Nb4Ni4SiGe3 (space group I4mm), +0.75% uniaxial strain along [110]
functional: DFT (r2SCAN)
lowest Γ-point phonon frequency excluding acoustic modes (imaginary reported as negative): 106.9 cm-1

wurtzite InAs (space group P63mc)
functional: DFT (r2SCAN)
lowest Γ-point phonon frequency excluding acoustic modes (imaginary reported as negative): 41.89 cm-1
κ$_l$,avg (300 K): 25.57 W m-1 K-1
phonon thermal conductivity perpendicular to the c-axis at 300 K: 25.00 W m-1 K-1
lattice contribution to the c-axis thermal conductivity at 300 K: 26.71 W m-1 K-1
directionally averaged lattice thermal conductivity at 300 K without isotope scattering: 25.62 W m-1 K-1
experimental value: InAs (P63mc): thermal conductivity 14 W/(m K) (nanostructure, 70 nm, along c, 295 K, 3-omega on suspended single nanowires)